hcp elemental lead | DFT-LDA | volume per atom 29.4 Å³ per atom; vs experimental value: volume 29.31 Å³/atom (diffraction)
GaAlO3 (R3c), (11-20) surface, 9.7 Å film | HSE06@PBE | theoretical band-gap energy 4.12 eV; vs experimental value: GaAlO3 (alloy, R-3c): band gap 6.45 eV (film, XPS energy-loss onset)
CsKPtCl3Br3(11-20) surface (R3m), thickness t = 15.0 Å | GGA-PBE | theoretical band-gap energy 1.68 eV
Zn2PbGeO4, sheet | HSEsol (remark: doubtful) | conduction band minimum below the vacuum level 2.27 eV